wurtzite HgTe by vdW-DF-cx -> calculated bandgap 0.0 eV; vs observed: HgTe (F-43m): band gap 0 eV (a semimetal, at an unstated temperature)
Ba3Mg2As4 (space group C2/m) by HSE06 -> calculated bandgap 0.2 eV
C1b MnAuSb by BEEF-vdW -> calculated bandgap 0.0 eV
V5Pd (space group C2/m), (100) surface, slab thickness = 17.7 Å by r²SCAN+D3(BJ) -> calculated bandgap 0.0 eV
BaAsF (space group Cmcm) by vdW-DF -> calculated bandgap 0.0 eV
MgIrO4 (space group P21/c) by SG4 -> calculated bandgap 0.0 eV
Ca3Ni2Ga3 (space group C2/m), (010) surface, 10.2 Å film by HSE06 -> calculated bandgap 0.0 eV
Sr5AgO6 (space group C2/m), (010) surface, slab thickness = 15.8 Å by PBEsol -> calculated bandgap 0.0 eV